First-principles data

| formula | symmetry | system | functional | remark | result | experiment |
|---|---|---|---|---|---|---|
| CsUCuSe3 | Cmcm | +0.5% biaxial strain in the (100) plane | HSE06 | - | largest spin moment on one atom 1.942 μB | - |
| Pt3YGe | P4mm | - | r2SCAN-L | - | density of states within about 0.2 eV of the Fermi level 0.399 states/eV per atom | - |
| PbNi2V | P2_1/m | - | r2SCAN | - | volume 14.9 Å³/atom | - |
| Te | Pm-3m | at 1.5 GPa | HSE06 | - | density of states within about 0.2 eV of the Fermi level 0.452 states/eV per atom; mean Fermi velocity 18.97 10⁵ m/s | - |
| SiBr4 | I-43m | - | HSE06+BSE | - | binding energy of the lowest direct exciton 2.229 eV; energy of the lowest bright exciton 4.243 eV; refractive index at 589 nm with excitons 1.759 | - |
| Xe | P63/mmc | - | HSE06+D3 | - | electron effective mass 0.45 m_e | - |
| FeScGe | I4/mmm | AFM stacking of FM (001) layers | r2SCAN | doubtful: it relaxed to a cell whose proportions differ from the given one's by over 8% | density of states within about 0.4 eV of the Fermi level 0.729 states/eV per atom; largest spin moment on one atom 2.804 μB; energy relative to the ferromagnetic start 0.59 meV per Fe atom | FeScGe (P-62m): ordered moment = 0.53 μB (for Fe, at 4 K, by neutron diffraction, on a single crystal) |
| AuCoTi2 | P4/mmm | - | r2SCAN+rVV10 | - | density of states within about 0.2 eV of the Fermi level 0.963 states/eV per atom; mean Fermi velocity 2.939 10⁵ m/s; spin polarisation near the Fermi level 26.10 %; largest spin moment on one atom 1.414 μB | - |
| MoSrPO2 | P4/mmm | at 4 GPa | MS-B86bl | - | calculated band gap 0.00 eV | - |
| W2Al2O7 | C2/m | - | PBEsol | - | volume 10.8 Å³/atom | - |
| BeHgCuSe3 | Imm2 | - | r2SCAN | - | volume 21.8 Å³/atom | - |
| ordered ScTe0.75Se0.25 | Cmmm | - | SCAN | - | density of states within about 0.2 eV of the Fermi level 0.619 states/eV per atom | - |
| Ni3Pt2Fe2 | Cmmm | - | BEEF-vdW | - | magnetic moment 1.14 μB/atom | - |
| Ag3TeSe4 | C2/m | - | r2SCAN | - | density 7.088 g/cm³; mean distance to the nearest neighbour 2.713 Å; lattice constant a 11.11 Å; lattice constant b 7.966 Å; lattice constant c 4.063 Å; β of the conventional cell 91.08 ° | - |
| HfTiVSe6 | P3m1 | - | r2SCAN+D3(BJ) | - | magnetic moment 0.12 μB/atom | - |
| ZnSnPb2Te4 | P4/mmm | at 6 GPa | r2SCAN | - | change in volume -10.52 % | - |
| Ti2Ta2SSe7 | P3m1 | - | OFR2 | - | density of states within about 0.4 eV of the Fermi level 0.425 states/eV per atom | - |
| Ba3GeAlSn2 | Imm2 | -4.5% uniaxial strain along [100], other dimensions held | HISS | - | density of states within about 0.2 eV of the Fermi level 0.463 states/eV per atom; energy relative to the unstrained cell 17.58 meV/atom; uniaxial stress, positive in tension -3.871 GPa | - |
| InCuMg2S4 | I-42m | - | MACE-MPA-0 (machine-learned potential) | - | elastic constant C44 31.26 GPa; Poisson's ratio (Hill average) 0.333; longitudinal speed of sound in a polycrystal 5.202 km/s; transverse speed of sound in a polycrystal 2.601 km/s; elastic Debye temperature 307.4 K | - |
| ordered Lu2In0.5Ga0.5N | P-6m2 | - | HSE06 | - | density of states within about 0.2 eV of the Fermi level 0.373 states/eV per atom; shear modulus (Hill average) 70.50 GPa; Young's modulus (Hill average) 172.1 GPa; elastic constant C11 195.2 GPa; elastic constant C12 52.84 GPa; elastic constant C13 57.03 GPa | - |
| AlFeNi2C | P4/mmm | - | PBEsol+DMFT | - | largest lasting moment of a d shell in the paramagnet 0.916 μB; largest instantaneous moment of a d shell 1.897 μB; mass enhancement of the quasiparticles 2.285 | - |
| RhZrLiSi | F-43m | - | r2SCAN | - | bulk modulus 153 GPa | - |
| Ti4S2Se5Te | P3m1 | - | HSE06+D3(BJ) | - | calculated band gap 0.00 eV | - |
| FeGe2F6 | P-1 | -1% biaxial strain in the (001) plane | vdW-DF-C09 | doubtful: the gap is so narrow that the bands may be crossed or inverted | calculated band gap 0.05 eV | - |
| ordered In0.125Ga0.875Se0.625S0.375 | P3m1 | - | r2SCAN+D3(BJ) | - | electron effective mass 0.19 m_e | - |
| Ni2In | P-3m1 | - | r2SCAN | - | calculated band gap 0.00 eV | - |
| Al2PtCo2Ti | Amm2 | - | r2SCAN | - | formation energy -0.73 eV/atom | - |
| Hf2PbSrO6 | Imm2 | - | r2SCAN | - | volume 13.7 Å³/atom | - |
| NpTe | Fm-3m | - | r2SCAN | - | density of states within about 0.2 eV of the Fermi level 2.476 states/eV per atom; mean Fermi velocity 1.080 10⁵ m/s; spin polarisation near the Fermi level 85.61 %; largest spin moment on one atom 4.091 μB | - |
| GaCa2AgTe4 | I-42m | - | PBEsol | - | volume 36.1 Å³/atom | - |
| TiWO4 | I4_1md | +2.4% equibiaxial strain in (001) | r2SCAN | doubtful | energy relative to the unstrained cell 14.11 meV/atom | - |
| PtHf2S6 | R-3 | - | HSE06+D3(BJ) | - | calculated band gap 2.10 eV | - |